First-principles data

Calculations on Pb₂SnGeF₈ in P4mm with rVV10 yield a hole conductivity effective mass (directional harmonic mean) of 3.413 m_0. Calculations on Hf₃NbN₄ in Cmmm with PET-OMAD-S (machine-learned potential) yield a heat of formation of -1.76 eV atom⁻¹. With rev-vdW-DF2, we obtain for Mn₂PCl in P3m1 (remark: doubtful) a density of states within about 0.2 eV of the Fermi energy of 0.490 states/eV per atom and a spin polarization near E_F of -16.39 %. With LDA (VWN), we obtain for Ca₂TiReO₆ in Fm3̄m a density of states within about 0.2 eV of the Fermi energy of 0.401 states/eV per atom. With LDA, we obtain for wurtzite ZnS an atomic volume of 18.7 Å^3/atom. Experiment gives it a volume of 19.81 Å³/atom (diffraction). With WC, we obtain for Al₂AsSb in P3m1 (-1% biaxial strain in the (0001) plane) an atomic volume of 25.5 Å^3/atom. With SCAN, we obtain for Mg₄HfSiO₈ in C2/m (+2% uniaxial strain along [010]) an atomic volume of 10.6 Å^3/atom. Calculations on SnF₂ in P4₂/mnm with PBEsol yield a minimum optical phonon frequency ω_min at the Γ point (imaginary modes negative) of -140.2 cm-1, a mean clamped-ion dielectric constant of 3.746 and a directionally averaged long-wavelength refractive index of 1.935. With r²SCAN, we obtain for cubic perovskite LaTiO₃ (on the lattice of InTiO3) a density of states within about 0.2 eV of the Fermi energy of 0.386 states/eV per atom. Calculations on Ga₂NBr in P6̄m2 with LDA yield a calculated direct band gap of 0.866 eV. With PBE, we obtain for WZ AlAs (+1.5% uniaxial strain along [1-100]) (remark: without LO-TO splitting) a top zone-centre optical mode of 348 cm-1. Measurements on unstrained AlAs (zinc blende, F-43m) find a highest zone-centre phonon of 363 cm⁻¹ (Raman). Calculations on PbGe in I4̄m2 (on the lattice of PbSn) with PBE yield a nearest-neighbor distance averaged over all atoms of 3.167 Å and an avg. NN distance at the Ge site (6 neighbors) of 3.213 Å. Calculations on GePbCSn in R3m with PET-OMAD-S (machine-learned potential) yield a heat of formation of 0.76 eV atom⁻¹. With PBE+D3(BJ), we obtain for TiMoS2Te2 in P-6m2 (+0.75% biaxial strain in the (0001) plane) an a of 3.427 Å, a unit-cell edge length c of 12.36 Å, a density ρ of 6.119 g/cc, a nearest-neighbor distance averaged over all atoms of 2.584 Å, a distance from sulfur to the closest atom in its first coordination shell of 2.461 Å and a longest S bond length in the first coordination shell of 2.461 Å. With LDA, we obtain for a 2D sheet of WSeTe (remark: without LO-TO splitting) a top zone-centre optical mode of 280 cm-1. Calculations on Ti₂Cr₂AlN₃ in P6₃mc (-3% biaxial strain in the (0001) plane) with optB88-vdW yield a density of states within about 0.4 eV of the Fermi energy of 0.542 states/eV per atom.